Q: What does r²SCAN+rVV10 give for Ca3YCoHf6Ti5O28 (space group No. 1)?
A: The K0 is 179 GPa.

Task: estimate the r²SCAN, for the best-conducting or the mean polarisation result for Bi3IrO7 (space group No. 63) (remark: above a zero of ε1 at 1.24 eV that is too damped to count).
Answer: lowest plasmon energy (best-conducting or mean polarization) 9.91 eV

Q: What does r²SCAN+U give for triclinic CoV2O6 (remark: the magnetic order is undecided)?
A: The magnetic moment is 0.33 Bohr magnetons per atom.
In experiments on it, the saturation moment per atom is 0.3222 μB (powder, in a saturating field, 2 K, magnetisation isotherm).

Q: What does r2SCAN give for Se (space group No. 13)?
A: The crystallographic density Dx is 4.28 g cm⁻³ and the cohesive energy is 2.51 eV/atom.
In experiments on Se (P3121), the cohesive energy is 227 kJ/mol (atomisation energy). In experiments on Se (gray, P3121), the density is 4.809 g/cm³ (298 K).

Task: estimate the r²SCAN+rVV10 result for Hg3TeI4 (space group No. 9).
Answer: crystallographic density Dx 6.76 g cm⁻³, energy above the convex hull of competing phases 26 meV atom⁻¹ and cohesive energy 1.61 eV/atom
Measurements on Hg3TeI4 (cubic, F-43m) find a density of 7.03 g/cm³ (experimental; cation-deficient cell Hg2.48Te0.8I3.2).

Q: What does r2SCAN give for ZrN (space group No. 194)?
A: The crystallographic density Dx is 7.23 g cm⁻³, the cohesive energy is 7.19 eV/atom and the DOS at EF is 0.10 per eV per atom.
Experiment gives ZrN (B1, Fm-3m) a density of 7.3 g/cm³ (X-ray). Experiment gives ZrN (Fm-3m) a cohesive energy of 335 kcal/mol.

Q: What does r²SCANh give for CdGa36P36S (space group R3) (no spin)?
A: The atomic volume is 20.3 A^3/atom.

Task: estimate the Boltzmann equation in PET-MAD, on a structure that the potential relaxed and DFT didn't result for PtSn2O6 (space group No. 136) (temperature: 300).
Answer: direction-averaged lattice thermal conductivity at room temperature from the phonon BTE with a machine-learning interatomic potential 24.83 W/m·K, lattice thermal conductivity (LTC) along the highest-LTC direction, MLFF-based BTE, 300 K 29.80 W/m·K, MLIP-BTE phonon thermal conductivity at room temperature, minimised over all directions 22.34 W/m·K, κL anisotropy (max/min) at room temperature from the phonon BTE with an ML potential 1.33, isotropic average of κl at room temperature in the absence of isotopic disorder (MLFF-based Boltzmann transport calculation) 25.58 W/m·K and mean frequency-normalised phonon linewidth at room temperature from MLIP-based Boltzmann transport 0.72 %

Task: estimate the r2SCAN result for BaThO3 (space group No. 221).
Answer: atomic volume 19.1 A^3/atom
In experiments on it, the volume is 17.98 Å³/atom (diffraction).

Task: estimate the r2SCAN result for HfPd2Au3 (space group C2/m).
Answer: r2SCAN resistivity of a square wire of width 8 nm at room temperature 31.1 μΩ-cm

Task: estimate the r²SCAN+rVV10 result for Zr2O3 (space group No. 62).
Answer: crystallographic density Dx 6.91 g cm⁻³ and cohesive energy 7.54 eV/atom

Q: What does HSE06 give for AgBeAuSiTe4 (space group No. 82)?
A: The ΔEf is -0.21 eV/atom.

Q: What does r²SCAN with the gap of HSE06, with independent particles give for CaGdTiTaO7 (space group No. 74)?
A: The extinction coefficient k of the film at 193 nm is 1.02 and the film refractive index at 193 nm is 2.30.

Task: estimate the r²SCAN, quasi-harmonic to first order result for Hf2Ti2Al3 (space group P6/mmm).
Answer: direction-averaged linear expansion coefficient αL(300 K) computed with the r2SCAN functional 7.9 ppm/K, mean linear CTE (300–1000 K, r2SCAN) 8.5 ppm/K, thermodynamic Gruneisen parameter γth at room temperature from the r2SCAN meta-GGA 1.34 and (∂P/∂T)_V at room temperature (r2SCAN) 2.89 MPa/K

Q: What does B3LYP give for TiO2 (space group No. 164)?
A: The atomic volume is 21.1 A^3/atom.
As measured, TiO2 (P42/mnm) has a volume of 10.41 Å³/atom (diffraction).

Q: What does r²SCAN+rVV10 give for the (001) OF surface (space group No. 5)?
A: The γ_surf is 0.08 J/m².

Task: estimate the r2SCAN result for MgCuGe (space group No. 216).
Answer: electrical resistivity due to phonon scattering at room temperature in the direction of highest conductivity, calculated with r²SCAN 7.70 μΩ-cm, ratio of the largest to the smallest principal resistivity calculated with r2SCAN 1.00, electrical resistivity due to phonon scattering at 77 K, calculated with Ziman's formula and the r2SCAN functional 1.15 μΩ-cm, r2SCAN relative temperature coefficient of the electron-phonon resistivity, d(ln ρ)/dT, at room temperature 0.365 % per K, r2SCAN Drude scattering time τ at room temperature 12.5 fs and Drude plasma frequency calculated with r2SCAN 7.12 eV

Q: What does rev-vdW-DF2 give for cryptohalite ((NH4)2SiF6) (space group Fm-3m)?
A: The crystallographic density Dx is 2.16 g cm⁻³.
Measurements on it find a density of 2.011 g/cm³ (cryptohalite, synthetic).

Q: What does r2SCAN give for CuAgP4 (space group No. 14)?
A: The crystallographic density Dx is 4.71 g cm⁻³, the energy above the convex hull of competing phases is 25 meV atom⁻¹ and the cohesive energy is 3.48 eV/atom.

Task: estimate the perturbation theory (r²SCAN) result for ZrAuAl (space group No. 216) (temperature: 900, bands: hse06, carriers: holes, doping: 19).
Answer: electronic contribution to the dielectric constant as entered in AMSET 19.6

Task: estimate the r²SCAN+rVV10 result for LiMg4Pd4GeSb3 (space group Pmm2).
Answer: atomic volume 18.9 A^3/atom

Task: estimate the r2SCAN result for CmVO4 (space group No. 14).
Answer: atomic volume 13.2 A^3/atom

Q: What does r²SCAN+rVV10 give for MgSb2Se2S2 (space group No. 186) (remark: without LO-TO splitting)?
A: The highest Γ-point phonon frequency is 324 cm-1.

Q: What does r²SCANh give for La3AgIn2Se8 (space group No. 122)?
A: The magnetic moment is 0.00 Bohr magnetons per atom.